{"formula": "monoclinic VRb₃O₄", "sg": "#9", "xc": "r²SCAN", "V/N [Å³/atom]": 20.1}
{"formula": "Ba5Al12", "sg": "Immm", "xc": "r²SCAN", "V/N [Å³/atom]": 29.1}
{"formula": "tetragonal TlLiSe₂", "sg": "#122", "xc": "PBE", "V/N [Å³/atom]": 28.2}
{"formula": "Cu2Sb-type ZnMnSb", "sg": "#129", "xc": "r²SCAN", "V/N [Å³/atom]": 19.0}
{"formula": "monoclinic TcTaTe₄", "sg": "#7", "xc": "r²SCAN+rVV10", "V/N [Å³/atom]": 26.2}
{"formula": "orthorhombic Ir₄La₃Si₄", "sg": "#71", "xc": "PBE", "V/N [Å³/atom]": 19.8}
{"formula": "monoclinic AgTlS", "sg": "#12", "xc": "optB86b-vdW", "V/N [Å³/atom]": 25.1}
{"formula": "RbPtPb3", "sg": "P63/mmc", "xc": "r²SCAN+rVV10", "V/N [Å³/atom]": 30.4}
{"formula": "K2RuNbO6", "sg": "Fm-3m", "xc": "r²SCAN", "V/N [Å³/atom]": 12.2}
{"formula": "hexagonal Ir₂Gd", "sg": "#194", "xc": "r²SCAN", "V/N [Å³/atom]": 18.0, "experiment": "Ir2Gd (Fd-3m): volume 17.93 Å³/atom (diffraction)"}
{"formula": "orthorhombic Zn₆NdBa₂", "sg": "#74", "xc": "r²SCAN", "V/N [Å³/atom]": 25.3}
{"formula": "rhombohedral AuNaF₂", "sg": "#166", "xc": "HSE06", "V/N [Å³/atom]": 16.0}
{"formula": "β-VAgO₃", "sg": "#8", "xc": "r²SCAN", "V/N [Å³/atom]": 12.5, "experiment": "VAgO3 (C2/c): volume 14.08 Å³/atom (diffraction)"}
{"formula": "cubic Y₃La", "sg": "#221", "case": "no spin", "xc": "r²SCAN", "V/N [Å³/atom]": 34.4}
{"formula": "wurtzite MnO", "xc": "r²SCAN+rVV10", "V/N [Å³/atom]": 12.7, "experiment": "volume 13.26 Å³/atom (diffraction)"}
{"formula": "delafossite AlCuO₂", "sg": "#166", "xc": "r²SCAN", "V/N [Å³/atom]": 9.9, "experiment": "volume 10.04 Å³/atom (diffraction)"}